Simulation summary

When BiGaFe3Mn3 (No. 187) (-1% uniaxial strain along [0001]) is calculated with PET-OMat-S (machine-learned potential), the average volume per atom is 13.6 Å3/atom.

We ran DFT (LDA) on Mg2RbCsCl6 (No. 187) and found that its average volume per atom is 25.3 Å3/atom.

We ran DFT-PBE on Zn4CuMn3 (No. 229) (-3% biaxial strain in the (111) plane) and found that its average volume per atom is 12.9 Å3/atom.

We ran SevenNet-l3i5+D3(BJ) (machine-learned potential) on SnCl4 (P2/c) (+2.4% biaxial strain in the (001) plane) and found that its average volume per atom is 28.2 Å3/atom.

When Al3B5Ge (No. 38) is calculated with PET-MAD-S 1.6 (machine-learned potential), the average volume per atom is 10.0 Å3/atom.

In the lab, unstrained In2Ge2O7 (C2/m) shows a volume of 12.73 Å³/atom (300 K, diffraction). When cubic In2Ge2O7 (-1% biaxial strain in the (110) plane) is calculated with DFT-r2SCAN, the average volume per atom is 10.4 Å3/atom.

When NbRuSr2O6 (No. 123) (+1% uniaxial strain along [110]) is calculated with MACE-MPA-0 (machine-learned potential), the average volume per atom is 13.4 Å3/atom.

In the lab, SnMnO3 (R-3) shows a volume of 12.02 Å³/atom (diffraction). When ilmenite-type SnMnO3 is calculated with PBE+U, the average volume per atom is 12.5 Å3/atom.

Measurements on HgPt2Se3 (C2/m) find a volume of 23.82 Å³/atom (diffraction). We ran DFT-PBEsol on HgPt2Se3 (No. 164) and found that its average volume per atom is 20.7 Å3/atom.

Experimentally, unstrained RbBSe3 (P21/c) has a volume of 26.77 Å³/atom (diffraction). We ran PET-OMAD-S (machine-learned potential) on RbBSe3 (No. 14) (-0.8% biaxial strain in the (100) plane) and found that its average volume per atom is 26.3 Å3/atom.

We ran PBEsol+D3 on In2AlN3 (P3m1) (+2% biaxial strain in the (0001) plane) and found that its average volume per atom is 14.2 Å3/atom.

We ran DFT-PBEsol on HgRu3C (No. 221) (-3% uniaxial strain along [110]) and found that its average volume per atom is 13.2 Å3/atom.

When W3NbS4Te4 (P3m1) (-1.2% biaxial strain in the (0001) plane) is calculated with PBE+D3(BJ), the average volume per atom is 20.4 Å3/atom.

We ran PET-OMat-S (machine-learned potential) on Sn4Pb2Se3Te3 (P2/m) (at 4 GPa) and found that its average volume per atom is 28.8 Å3/atom.

When BaRu2As2 (I4/mmm) (at 20 GPa) is calculated with MACE-MPA-0 (machine-learned potential), the average volume per atom is 18.2 Å3/atom.

We ran DFT-PBE on Fe5B2Si (No. 140) (+1.5% uniaxial strain along [001]) and found that its average volume per atom is 9.9 Å3/atom.